## Ru1 Si2 [#225]
PBEsol results
volume: 15 Å³ per atom

## hcp Al [P63/mmc]
PET-MAD-S 1.6 (machine-learned potential) results
volume: 16 Å³ per atom
experiment: Al (Fm-3m): volume 16.41 Å³/atom (diffraction)

## chalcopyrite CdGeP2 [I-42d]
r2SCAN results
volume: 22 Å³ per atom
experiment: volume 22.15 Å³/atom (diffraction)

## Au1 Cu1 Y2 [#225]
PBE results
volume: 22 Å³ per atom

## N2 S1 Sc3 [#71]
PBE results
volume: 14 Å³ per atom

## Ag1 Li1 O1 [#139]
PBE results
volume: 14 Å³ per atom

## Pb4 S3 Te1 [#221]
PBE results
volume: 29 Å³ per atom

## Ag1 Br4 Sc1 [#10]
MACE-MPA-0+D3(BJ) (machine-learned potential) results
volume: 28 Å³ per atom

## GST [#8]
PBEsol results
volume: 30 Å³ per atom

## tetragonal SrHfO3 [I4/mcm]
SevenNet-l3i5+D3(BJ) (machine-learned potential) results
volume: 14 Å³ per atom

## Mo1 W2 [#139]
EAM (force field) results
volume: 16 Å³ per atom

## Sc2Ta2AlGa3Si4 [C2]
PBE results
volume: 17 Å³ per atom